derived from a Pourbaix diagram (r²SCAN, with tabulated energies of ions and oxides) run on Ni4Sb3Te2 (P63/mmc) finished: largest driving force per Ni atom to decompose in water at pH 14 from −0.2 to 0.2 V = 0.12 eV